## wurtzite ZnTe
DFT (PBE) results
volume: 30 Å³/atom
experiment: volume = 27.59 Å³/atom (diffraction)